Calculated properties

CuInGa₄O₈ [F4̄3m] by HSE06 -> maximum local spin moment 0.000 μB
copper metasilicate [Pmma] by HISS (remark: not the ground state) -> maximum local spin moment 0.804 μB
Na₂AuCoO₄ [Cm], ε_biax = +1.5% in the (100) plane by r²SCAN+rVV10 -> maximum local spin moment 1.623 μB, E_strained − E_unstrained 2.107 meV per atom, half-trace of the in-plane stress tensor (compression negative) 1.621 GPa
Cd₅NiO₆ [C2/m] by HSE06 -> maximum local spin moment 1.751 μB
Na₂MnSnS₄ [I4̄] by r²SCAN -> maximum local spin moment 4.328 μB
CuFe₂IO₆ [R3] by LDA+U -> maximum local spin moment 4.086 μB
cuprous chromite [Cmcm] by SOGGA -> maximum local spin moment 2.643 μB; vs measured: CuCrO2 (R-3m): ordered moment = 2.8 μB (single crystal, for Cr, 5 K, neutron diffraction)
Cs₂NaMoF₆ [Fm3̄m] by HSE06 -> maximum local spin moment 2.002 μB